DFT results

Within r2SCAN, Ti₂V₂Si₂C (Cm) (external pressure of 6 GPa) is found to have a V/N of 13 Å3/atom.
Ba₂Li₆In (P3̄m1) (uniaxial strain ∥ [0001]: +1.5%) was studied in HISS, where its V/N equals 30 Å3/atom.
Within MS2, RuMoN₂ (R3̄m) (keeping the TiMoN₂ lattice) is found to have a computed bandgap energy of 0.0 eV.
ZrAuSn (P6̄m2) was studied in PBEsol, where its V/N equals 20 Å3/atom.
SrMg₂NiF₈ (P2/m) (parallel magnetic moments) was studied in LDA+U, where its magnetic moment equals 0.2 μB/atom.
Ba₂AsTaO₆ (Fm3̄m) was studied in HSE06+BSE, where its median optical transition energy equals 5.722 eV.
Within HSE06, HgCdSeTe (P4̄m2) is found to have a computed bandgap energy of 0.5 eV.
AgCuInGaSe₄ (I4̄) was studied in HSE06, where its V/N equals 25 Å3/atom.
Within PET-OMat-S (machine-learned potential), Cs₄Ag₂AsSb (Amm2) is found to have a GH of 4.74 GPa, an E_VRH of 12.77 GPa, a Voigt-Reuss-Hill Poisson ratio ν_VRH of 0.347, a longitudinal sound velocity vl (polycrystalline) of 2.070 km s⁻¹, a polycrystalline shear wave velocity of 1.001 km s⁻¹ and a ΘD (elastic) of 96.79 K.
Within r2SCAN, Ba₅Ga₅Sn (P6̄m2) ((0001) plane strained biaxially by +2.4%) is found to have a strain along the (0001) plane normal of -2.553 %.
Be₂PN₃ (Cmc2₁) was studied in PET-OMat-S (machine-learned potential), where its formation energy from the elements equals -1.1 eV per atom.
Within r2SCAN, MnCoPd2Ni2 (P2/m) (-1.5% uniaxial strain along [010]) is found to have a V/N of 13 Å3/atom.
MoZrTi₂O₈ (P422) (external pressure of 4.5 GPa) was studied in r2SCAN, where its maximum local spin moment equals 1.653 μB.
Within rigid-ion Morse (force field), SrLi2O2 (I41/amd) (remark: without LO-TO splitting) is found to have an ω_max(Γ) of 943 cm-1.
La2PdAuAg4 (P1) (P1 order with 33% unlike pairs) was studied in r2SCAN, where its DOS near EF (about ±0.4 eV) equals 0.397 states/eV per atom and its configurational energy (C2 ordering taken as zero) equals 1.412 meV per atom.
La9Rh2Sn3 (P-3m1) was studied in PBEsol, where its DOS near EF (about ±0.4 eV) equals 0.894 states/eV per atom.
Co₇Ir (P4/mmm) was studied in r2SCAN (remark: doubtful: it relaxed to a cell whose proportions differ from the given one's by over 8%), where its V/N equals 12 Å3/atom.
Mo₄Co₃Ir (Pmm2) was studied in r2SCAN, where its formation energy from the elements equals 0.1 eV per atom.
Within PBEsol, TaRuCu₄ (F4̄3m) is found to have a Voigt-Reuss-Hill Poisson ratio ν_VRH of 0.330, a longitudinal sound velocity vl (polycrystalline) of 5.345 km s⁻¹, a polycrystalline shear wave velocity of 2.694 km s⁻¹ and a ΘD (elastic) of 388.6 K.
FeCuAs₂O₆ (R3) was studied in PET-OMat-S (machine-learned potential), where its GH equals 26.04 GPa, its E_VRH equals 67.88 GPa, its elastic modulus C11 equals 131.4 GPa, its elastic modulus C12 equals 63.94 GPa, its elastic modulus C13 equals 18.61 GPa and its elastic modulus C33 equals 82.68 GPa.
Ag₈Si (I4/mmm) was studied in GFN1-xTB (tight binding), where its lowest zone-center optical phonon frequency (negative if imaginary) equals 63.69 cm-1.
Within PET-MAD-S 1.6 (machine-learned potential), Cd₃Zn₃S₂Se₄ (P3m1) is found to have a lowest zone-center optical phonon frequency (negative if imaginary) of 25.26 cm-1.
Within r2SCAN, BaRh₃Zn₂ (P6/mmm) ((0001) plane strained biaxially by -3.6%) is found to have a V/N of 17 Å3/atom.
N (P2₁) (external pressure of 3 GPa) was studied in HSE06+D3, where its computed bandgap energy equals 8.8 eV. Measurements on N2 (Pa-3) find an optical gap of 8.5 eV (film, 6 K, VUV absorption).